| Crystal | Space group | Theory | Remark | net magnetization [μB per atom] | experimental value |
|---|---|---|---|---|---|
| AsCd | P42/mnm, tetragonal | r2SCAN+rVV10 | - | 0.0 | - |
| Sr4C2Cl5 | Immm | r2SCAN+rVV10 | - | 0.0 | - |
| MgO4Sc2 | R3m, rhombohedral | PBE | - | 0.0 | - |
| CaHBr | P4/nmm | HSE06+D3 | - | 0.0 | - |
| half-Heusler BiHoPd | - | PBE | 4f moments left out | 0.0 | - |
| BaGe2Se6Zn | P1, triclinic | PBEsol | - | 0.0 | - |
| ordered PbZr0.5Ti0.5O3 | P4mm, tetragonal | r2SCAN+rVV10 | - | 0.0 | - |
| CsGaS2-mC16 | C2/c, monoclinic | r2SCAN+rVV10 | - | 0.0 | - |
| BiCl6Cs | Fm-3m, cubic | r2SCAN+rVV10 | - | 0.0 | - |
| La4O5Se | C2/m, monoclinic | PBE | - | 0.0 | - |
| GdNi4Si | Cmmm, orthorhombic | r2SCAN | the magnetic order is undecided | 1.2 | saturation moment per atom 1.2 μB (powder, 5 K, magnetisation in 50 kOe) |
| CrGa2 | P6/mmm, hexagonal | PBE | - | 0.0 | - |
| BiBr5CsTl | Ima2, orthorhombic | r2SCAN+rVV10 | - | 0.0 | - |
| BGGSe | P1, triclinic | r2SCANh | - | 0.0 | - |
| rhombohedral La2Ni7 | - | r2SCAN | the magnetic order is undecided | 0.1 | La2Ni7 (P63/mmc): saturation moment per atom 0.06778 μB (polycrystal, in a saturating field, 5 K, magnetisation to 9 T) |
| AgAlCd2Te4 | I-42m, tetragonal | HSE06 | - | 0.0 | - |
| TlYSe2 | P63/mmc | r2SCAN+rVV10 | - | 0.0 | - |
| SrCrO3 | P4/mmm | r2SCAN | - | 0.0 | - |
| PbPtRbTl3 | Pmm2, orthorhombic | HSE06 | - | 0.0 | - |
| strontium nitride iodide | R-3m, rhombohedral | r2SCAN+rVV10 | - | 0.0 | - |
| Ir3Sc3Ti2 | P63/mcm, hexagonal | r2SCAN | - | 0.1 | - |
| HMnNaO | I212121, orthorhombic | r2SCAN | - | 0.0 | - |
| AlNaO4Ti | P-6, hexagonal | r2SCAN | - | 0.0 | - |
| F7HfY | Cmcm, orthorhombic | r2SCAN | - | 0.0 | - |